tetragonal SrMg₂Sn₂ (I4/mmm, #139) / PET-MAD-S 1.6 (machine-learned potential) / volume: 28.9 Å³/atom
tetragonal zinc molybdate (ZnMoO₄) (I4₁/a, #88), at 12 GPa / DFT (LDA) / volume: 9.5 Å³/atom; vs experimental value: ZnMoO4 (P-1) at ambient pressure: volume = 14.27 Å³/atom (diffraction)